Formula & Symmetry & System & observed & Method & Remark & Result \\
\hline
KCuTiN2 & P-4m2 & +1% biaxial strain in the (001) plane & - & LDA (VWN) & - & CBM effective mass 0.46 m_0 \\
MnPd2Sb & P4/mmm & no spin & - & rSCAN & doubtful & near-Fermi-level density of states (DOS, window half-width ≈ 0.4 eV) 1.187 states/eV per atom \\
MgSn5O6 & P4mm & -1.5% biaxial strain in the (001) plane & - & r2SCAN+D3(BJ) & - & unit-cell edge length a 3.763 Å; unit-cell parameter c 14.43 Å; mass per unit volume 5.804 g/cm3; mean nearest-neighbour distance 2.138 Å; d$_{min}$(Mg–first shell) 1.946 Å; longest Mg bond length in the first coordination shell 1.946 Å \\
BaCaHf2O6 & Fm-3m & - & - & HSE06@PBE & - & calculated minimum direct band gap 5.425 eV \\
Sc$_6$AlInN$_8$ & P2/m & -0.5% uniaxial strain along [010] & - & GGA-PBE & - & unit-cell edge length a 5.535 Å; b lattice parameter 3.174 Å; unit-cell parameter c 10.48 Å; mass per unit volume 4.798 g/cm3; mean nearest-neighbour distance 2.216 Å; d$_{min}$(In–first shell) 2.279 Å \\
NaInSe2 & R-3m & +2.4% uniaxial strain along [1-100], other dimensions held & - & revPBE+D3(BJ) & without LO-TO splitting & highest-frequency Γ mode without LO–TO splitting 212 cm-1 \\
Pd4AuCuSn2 & Amm2 & - & - & GGA-PBEsol & - & ΔE$_f$ -0.4 eV atom⁻¹ \\
ordered Mo$_{0.5}$W$_{0.5}$S$_2$ & P$\bar{6}$m2 & +2% biaxial strain in the (0001) plane, other dimensions held & unstrained Mo0.5W0.5S2 (alloy, P63/mmc): band gap 1.4 eV (photoluminescence at ambient conditions) & PBE0@PBE & - & calculated energy band gap 1.8 eV \\